Crystal & Symmetry & observed & Functional & Remark & V/N [Å³/atom] \\
\hline
rock-salt ZrN & Fm-3m & volume 11.99 Å³/atom (diffraction) & rev-vdW-DF2 & - & 12.1 \\
intermetallic BaSrBi$_{6}$ & P4/mmm, #123 & - & MACE-MPA-0 (machine-learned potential) & - & 33.7 \\
NaCl-type lithium hydride & - & volume 8.45 Å³/atom (diffraction) & PBEsol & doubtful & 8.0 \\
Al$_{3}$Ga$_{3}$As$_{4}$P$_{2}$ & P1, #1 & - & r2SCAN & - & 22.0 \\
KIn3 & Fm-3m & - & MACE-MPA-0 (machine-learned potential) & - & 30.0 \\
Sb2Se3 & Pnma & volume 27.09 Å³/atom (diffraction) & BLYP+D3 & - & 30.6 \\
GaAl4Sb5 & Imm2 & - & r2SCAN & - & 29.4 \\
white tin (elemental tin) & - & volume 27.05 Å³/atom (diffraction) & r2SCAN & - & 27.6 \\
Ca$_{3}$NAs & Pnma, #62 & volume 21.59 Å³/atom (diffraction) & PET-MAD-S 1.6 (machine-learned potential) & - & 21.3 \\
ZnCd$_{3}$SSe$_{3}$ & Cm, #8 & - & Stillinger-Weber (force field) & - & 25.6 \\
beta-FeB & Pnma & volume 8.23 Å³/atom (300 K, diffraction) & PBE & - & 8.0 \\
BN & P-6m2 & BN (F-43m): volume 5.91 Å³/atom (diffraction) & rVV10 & - & 9.1 \\